CrB-type niobium monoboride (131) was studied in r²SCAN, where its work function Φ equals 3.50 eV. Measurements on NbB (Cmcm) find a work function of 3.58 eV (extrapolated to 0 K from linear high-temperature dependence).

Within r²SCAN, AlTa2C MAX phase in P63/mmc is found to have a shear modulus of 129 GPa and a Young's modulus of 321 GPa. Measurements on AlTa2C (P63/mmc) find a shear modulus of 121 GPa (polycrystal, experiment) and a Young's modulus of 292 GPa (polycrystal, experiment).

Within r²SCAN, Hf4GaC2N in R-3m (no spin) is found to have a volume per atom of 14.0 A^3/atom.

Al2Cu4Mg3 in C2/m was studied in r²SCAN, where its rms Fermi velocity equals 7.29 10⁵ m/s, its a-axis plasma energy ħω_p equals 4.60 eV, its unscreened plasma frequency along b equals 4.75 eV and its plasma frequency along the c axis equals 5.04 eV.

V2FeAg3O8 in C2/c was studied in HSE, where its max. atomic moment equals 4.06 μ_B, its Js equals 0.00 T and its energy of the lowest non-ferromagnetic order relative to the ferromagnetic state equals -2 meV per magnetic atom.

Within r2SCAN+rVV10, GeSbS in P-1 is found to have a shear modulus of 12 GPa and a Young's modulus of 30 GPa.

Within r2SCAN+U, BaNiF4 in Cmc21 is found to have a volume per atom of 14.6 A^3/atom. Experimentally, BaNiF4 (Cmc21) has a volume of 14.59 Å³/atom (296 K, diffraction).

Within r²SCAN, Pd2IrBa6 in Pnnm (remark: the magnetic order is undecided) is found to have a net magnetic moment μ of 0.05 μ_B/atom.

Within r²SCAN, InMgLi in Cmcm is found to have a net magnetic moment μ of 0.00 μ_B/atom.

Zr2CO in C2/c was studied in r²SCAN, where its plasma energy ħω_p (r2SCAN) equals 4.98 eV, its 300 K resistivity of 8-nm-wide square nanowires calculated with the r²SCAN functional equals 26.8 μΩ·cm, its phonon contribution to the resistivity at 77 K (Ziman formula, r2SCAN meta-GGA) equals 2.06 μΩ·cm, its r2SCAN Drude scattering time τ at 300 K equals 8.1 fs, its phonon-limited temperature coefficient of resistivity α (r2SCAN, 300 K) equals 0.429 % per K and its resistivity ratio of the least conductive to the most conductive direction at the r2SCAN level equals 3.34.

Within r²SCAN, MnCu2Te3 (501) in Imm2 is found to have a surface formation energy of 0.23 J/m2.

Ni3(AsO4)2 in Cmce was studied in Boltzmann equation in r2SCAN+U, where its relative contribution of phonon coherences to the lattice thermal conductivity at 300 K (BTE, r2SCAN+U) equals 3.00 % and its average phonon linewidth-to-frequency ratio at 300 K from the Boltzmann transport equation with r2SCAN+U equals 1.30 %.

SnHgCuAgS4 in I-4 was studied in HSE, where its theoretical energy band gap equals 0.93 eV.

Within r²SCAN, Ti3SiO in Cmcm is found to have a formation energy of -1.60 eV/atom.

Within r²SCAN, tetragonal perovskite lead titanate is found to have a theoretical density of 7.60 g/cc, an E_hull (compound itself excluded from the hull) of -27 meV per atom and an atomization energy per atom of 5.75 eV/atom. Measurements on it find a density of 7.9 g/cm³ (single crystal).

Within r²SCAN, RuScB2 in Pnma is found to have a net magnetic moment μ of 0.00 μ_B/atom.